Within PBE, AuLi7O4 (R-3m) (at 8 GPa) is found to have a hole mass (harmonic mean over directions) of 1.874 m_e.
Lu2S2Se (P-3m1) was studied in PBE+D3(BJ), where its lowest optical phonon at the zone centre (negative if imaginary) equals -39.27 cm⁻¹.
monoclinic LiMgBO₃ (C2/c) was studied in MACE-MPA-0 (machine-learned potential), where its formation energy equals -2.56 eV/atom.
monoclinic Y₂ScInN₄ (P2/m) (-0.5% biaxial strain in the (010) plane) was studied in PBEsol, where its lattice constant a equals 5.715 Å, its lattice constant b equals 3.354 Å, its lattice constant c equals 5.789 Å, its density equals 6.285 g/cm³, its mean distance to the nearest neighbour equals 2.323 Å and its shortest distance from In to its first shell of neighbours equals 2.341 Å.
Within LDA, rhombohedral MoAsBr (R3m) (at 2 GPa) (remark: without LO-TO splitting) is found to have a highest zone-center phonon of 316 cm-1.
tetragonal SbRuO₃ (P4mm) was studied in PET-OMat-S (machine-learned potential), where its volume equals 12.8 Å³/atom.
rhombohedral AuSnTeSe (R3m) was studied in PBE+D3(BJ) (remark: doubtful: it includes the strain energy of another functional's geometry), where its formation energy equals -0.17 eV/atom.
Experimentally, PtSi (Pnma) has a volume of 14.79 Å³/atom (diffraction). cubic PtSi (P2₁3) was studied in LAK, where its volume equals 15.3 Å³/atom.